Calculations on the bismuth indium selenide Bi2In4Se9 [P-3c1] with HSE06 yield a calculated Eg of 1.29 eV.

Calculations on TmBi2O4Cl [P4/mmm] with r2SCAN+rVV10 (remark: 4f levels left out) yield a calculated Eg of 1.87 eV.

With r2SCAN+U, we obtain for the sodium vanadium oxide NaV2O5 [Pmmn] a calculated Eg of 0.91 eV. In the lab, it shows an optical gap of 0.9 eV (single crystal, 300 K, ellipsometry).

Calculations on hexagonal gallium telluride with HSE06 yield a calculated Eg of 0.89 eV. Experimentally, GaTe (P63/mmc) has a smallest direct gap of 1.45 eV (film, optical transmission).

With HSE06, we obtain for the sodium platinum oxide Na2PtO2 [Immm] a calculated Eg of 3.08 eV.

With HSEsol, we obtain for Tl2Se [P-3m1] a calculated Eg of 0.00 eV.

Calculations on thallium hexachloroplatinate [Fm-3m] with HSE06 yield a calculated Eg of 2.58 eV.

Calculations on Ba2ZnTeO6 [Fm-3m] with DD-r2SCANH with spin-orbit coupling yield a calculated Eg of 3.64 eV. Experiment gives Ba2ZnTeO6 (12-layer polytype, R-3m) a band gap of 3.52 eV (powder, UV-visible absorption).

With r²SCAN, we obtain for PdCrTiO6 [P42nm] a calculated Eg of 0.30 eV.

With HSE06, we obtain for the barium chromium niobium oxide Ba2CrNbO6 [P63/mmc] a calculated Eg of 3.19 eV.

With HSEsol, we obtain for double perovskite strontium aluminum tantalate a calculated Eg of 5.25 eV.

With HSE06, we obtain for LuMoO4 [C2/c] a calculated Eg of 1.51 eV.

With r²SCAN, we obtain for intermetallic Y2ZnAl3 [R-3m] a calculated Eg of 0.00 eV.

Calculations on the thallium indium gallium selenide TlIn2GaSe4 [I222] with HSE06 yield a calculated Eg of 0.58 eV.

With r²SCAN, we obtain for the erbium manganese telluride Er6MnTe2 [P-62m] (remark: 4f levels left out) a calculated Eg of 0.00 eV.

Calculations on gadolinium disulfide [P21/c] with HSE06 yield a calculated Eg of 1.13 eV.